First-principles data

Li2BiPF12 (space group P-1, #2) was studied in DFT (PBE), where its formation energy equals -2.4 eV per atom. AuAgTe4 (space group P2/c, #13) was studied in r2SCAN meta-GGA, where its lowest optical phonon at the zone centre (negative if imaginary) equals 42.67 cm⁻¹. NiSnO3 (space group R-3, #148) was studied in AM05 (remark: doubtful: it includes the strain energy of another functional's geometry), where its formation energy equals -1.1 eV per atom. Within EAM (force field), MgPb (space group Pmma, #51) (+1.5% biaxial strain in the (001) plane) (remark: doubtful: it relaxed to a cell whose proportions differ from the given one's by over 8%) is found to have a volume of 26 Å³ per atom. Within r2SCAN meta-GGA, Ga2AlN2P (space group P3m1) (+1.5% biaxial strain in the (0001) plane) is found to have a volume of 14 Å³ per atom. Within MACE-MPA-0 (machine-learned potential), ScSbO3 (space group R3m, #160) is found to have a shear modulus (Hill average) of 36.46 GPa, a Young's modulus (Hill average) of 95.53 GPa, a highest zone-centre vibration of the computed cell of 671.8 cm⁻¹, a Poisson's ratio (Hill average) of 0.310, a longitudinal speed of sound in a polycrystal of 5.351 km/s and a transverse speed of sound in a polycrystal of 2.807 km/s. Within SevenNet-l3i5 (machine-learned potential), AuInSnO4 (space group Pmc21) (remark: without LO-TO splitting) is found to have a highest zone-center phonon frequency of 592 cm⁻¹. Within rVV10, 2H-WSe2 (space group P63/mmc, #194) is found to have a volume of 21 Å³ per atom. When it is measured, the volume is 20.26 Å³/atom (diffraction). ordered In0.5Ga0.5P (space group Cm, #8) (at 2 GPa) was studied in GW (G₀W₀@PBEsol), where its calculated smallest direct gap equals 1.901 eV. Experimentally, In0.5Ga0.5P (alloy, F-43m) at ambient pressure has a band gap of 1.92 eV (298 K, totally disordered alloy, near 1:1 Ga:In). ordered Mg0.5Cd0.5Se (space group R3m, #160) (-0.5% biaxial strain in the (10-10) plane) was studied in DFT (PBE) (remark: doubtful), where its static dielectric constant equals 9. HfNbO4 (space group P-4m2, #115) was studied in RPBE, where its volume equals 11 Å³ per atom. ordered Sn0.375Ge0.375Si0.25 (space group P3m1, #156) (at 6 GPa) was studied in PET-OMat-S (machine-learned potential), where its volume equals 25 Å³ per atom. An atomically thin sheet of ordered Sn0.5Ge0.5Sb2S4 was studied in DFT (PBEsol), where its electron affinity equals 5.1 eV. Pb2TiSnO6 (space group Pmm2) (+0.75% biaxial strain in the (001) plane) was studied in SevenNet-l3i5 (machine-learned potential), where its energy relative to the unstrained cell equals 0.860 meV/atom and its mean in-plane stress, positive in tension equals 1.377 GPa. Within DFT-LDA, ordered MgSn0.5Si0.5N2 (space group I-42m, #121) is found to have a volume of 12 Å³ per atom. An atomically thin sheet of GeS (+1.2% uniaxial strain in its plane, at right angles to a shortest lattice vector) was studied in DFT (PBEsol), where its energy relative to the unstrained cell equals 0.170 meV/atom and its uniaxial stress, positive in tension equals 0.134 N/m. CaCdF4 (space group P4/mmm) was studied in DFT (PBE), where its calculated band gap equals 4.0 eV. Within DFT (PBE), Sr2ZrNbO6 (space group P4/mmm, #123) is found to have a lattice constant a of 4.117 Å, a lattice constant c of 8.242 Å, a density of 5.413 g/cm³ and a mean distance to the nearest neighbour of 2.213 Å. AsTaF8 (space group Cmmm, #65) (at 1.5 GPa) was studied in PBE+D3(BJ) (remark: doubtful), where its lattice constant b equals 7.165 Å. Within DFT (PBE), MnBC (space group P-6m2, #187) is found to have a volume of 8 Å³ per atom. Within r2SCAN meta-GGA, TiCrN2 (space group P-6m2, #187) (at 4 GPa) is found to have a mean Fermi velocity of 2.173 10⁵ m/s and a spin polarisation near the Fermi level of 35.90 %. Within r2SCAN meta-GGA, ordered Zn2Sn0.5Si0.5O4 (space group F-43m, #216) (+1.2% shear strain between [110] and [001]) is found to have an energy relative to the unstrained cell of 0.347 meV/atom and a shear stress of 0.868 GPa. Li2PbNAs (space group P4/mmm) (-0.5% biaxial strain in the (001) plane) was studied in DFT (PBE), where its lowest optical phonon at the zone centre (negative if imaginary) equals -34.53 cm⁻¹. Within DFT (PBE), La2Co3 (space group Cmce) (+3% uniaxial strain along [100]) is found to have a lattice constant a of 4.912 Å, a lattice constant b of 10.41 Å, a lattice constant c of 7.514 Å, a density of 7.856 g/cm³, a mean distance to the nearest neighbour of 2.616 Å and a shortest distance from Co to its first shell of neighbours of 2.440 Å. When La2Co3 (Cmce) is measured, a = 4.853, b = 10.35, c = 7.801 Å (diffraction, on the paper's own axes). TiV4Mo (space group F-43m, #216) was studied in DFT (PBEsol), where its lattice constant a equals 6.959 Å, its density equals 6.850 g/cm³, its mean distance to the nearest neighbour equals 2.600 Å, its shortest distance from V to its first shell of neighbours equals 2.458 Å and its longest distance from V to its first shell of neighbours equals 2.463 Å. Within DFT (PBEsol), ordered In0.5Ga0.5N (space group Pmn21, #31) is found to have a volume of 13 Å³ per atom. Within HSE06@PBE, ordered Sn0.25Si0.75O2 (space group C2, #5) (-3.6% biaxial strain in the (001) plane) is found to have a calculated band gap of 5.4 eV. Cu3Ga3Sn2 (space group P4mm, #99) was studied in DFT (PBE), where its volume equals 18 Å³ per atom. MnCo4Ni3 (space group P-4m2, #115) was studied in DFT (PBEsol), where its density of states within about 0.2 eV of the Fermi level equals 1.128 states/eV per atom, its spin polarisation near the Fermi level equals -39.39 % and its largest spin moment on one atom equals 2.886 μB. CdSn3Zn2O6 (space group P4mm, #99) was studied in PBE+D3(BJ) (remark: doubtful: the gap is so narrow that the bands may be inverted), where its mean electron effective mass equals 0.67 electron masses. Within DFT (PBE), Pt2Si3 (space group P63/mmc, #194) (-2.25% biaxial strain in the (0001) plane) (remark: without LO-TO splitting) is found to have a highest zone-center phonon frequency of 356 cm⁻¹. RuCo3Si4 (space group R3, #146) (+2% biaxial strain in the (0001) plane) was studied in DFT (PBEsol), where its calculated band gap equals 0.0 eV.